{"formula": "3R-molybdenum(IV) telluride", "xc": "optB88-vdW", "remark": "doubtful", "effective mass of electrons [m_0]": 0.87}
{"formula": "rosiaite-type calcium metaantimonate", "case": "+2.25% [1-100] uniaxial strain", "xc": "PBEsol+D3(BJ)", "calculated minimum direct band gap [eV]": 2.719}
{"formula": "SiGe", "sg": "#164", "case": "-1.5% [0001] uniaxial strain", "xc": "LDA", "minimum optical phonon frequency ω_min at the Γ point (imaginary modes negative) [cm^-1]": 62.43}
{"formula": "Ge5Si", "sg": "#44", "xc": "HSE06@PBE", "calculated Eg [eV]": 0.92}
{"formula": "zinc blende gallium mononitride", "case": "+2.25% [001] uniaxial strain", "xc": "GFN1-xTB (tight binding)", "cell volume per atom [Å^3/atom]": 13.0, "measured": "unstrained GaN (P63mc): volume 11.52 Å³/atom (diffraction)"}
{"formula": "rhombohedral KNbO3", "sg": "R3m", "xc": "GGA-PBEsol", "ρ_calc [g/cc]": 4.659, "average nearest-neighbor distance ⟨dNN⟩ [Å]": 2.073, "lattice parameter a [Å]": 5.657, "length of lattice vector c [Å]": 6.946, "average distance from the K site to its 6 nearest neighbors [Å]": 2.792, "measured": "KNbO3 (orthorhombic, Amm2): density 4.617 g/cm³"}
{"formula": "Zn5S4Se", "sg": "#119", "xc": "optB88-vdW", "calculated minimum direct band gap [eV]": 1.811}
{"formula": "Lu2In3Ga3", "sg": "#25", "xc": "LAK", "remark": "doubtful", "mean density of states in a window of roughly ±0.2 eV centred on EF [states/eV per atom]": 0.350}